Simulation summary

| formula | symmetry | functional | remark | result | lab value |
|---|---|---|---|---|---|
| intermetallic Hf2TcOs | Fm-3m, No. 225 | r²SCAN | - | formation energy -0.69 eV atom⁻¹ | - |
| Zn2Se2·5H2O | C2, No. 5 | r²SCAN+D4, harmonic | - | frequency of the lowest-lying optic mode at the Brillouin-zone centre (r²SCAN, imaginary taken as negative) 62 cm⁻¹; r2SCAN frequency of the highest-lying Γ phonon before the LO-TO correction 3594 cm⁻¹; r2SCAN frequency of the softest cell-doubling mode (imaginary shown as negative) 21 cm⁻¹; phonon ω_min (r2SCAN, negative if imaginary, else 0) 0 cm⁻¹; ω_max (r2SCAN) 3616 cm⁻¹; r²SCAN mean phonon frequency 1015 cm⁻¹ | - |
| potassium manganese cadmium phosphide (K2Mn3Cd5P6) | R3m, No. 160 | r²SCAN+rVV10 | the magnetic order is undecided | total magnetic moment per atom 0.31 μB per atom | - |
| cesium lead manganese fluoride (Cs2PbMnF6) | Fm-3m, No. 225 | r²SCAN+U, quasi-harmonic to first order | - | average linear thermal expansion coefficient at 300 K (r2SCAN+U) 15.8 10⁻⁶/K; mean linear thermal expansion coefficient from 300 to 1000 K calculated with r2SCAN+U 16.7 10⁻⁶/K; average Grüneisen parameter at 300 K (r2SCAN+U) 1.29; isochoric thermal pressure coefficient γ_V at 300 K from r2SCAN with a Hubbard U correction 2.62 MPa/K | - |
| Eu5O5Br3 | P3m1 | GGA-PBE | - | total magnetic moment per atom 2.46 μB per atom | - |
| Pb3BaCl4F4 | P4mm, No. 99 | HSE | - | mean atomic volume 21.4 Å3/atom | - |
| KNO3 phase II | - | r²SCAN+rVV10 | - | mean atomic volume 14.9 Å3/atom | volume 15.96 Å³/atom (298 K, diffraction) |
| ZnCdLa4O6S2 | I-4m2, No. 119 | HSE | - | calculated direct band gap 2.63 eV | - |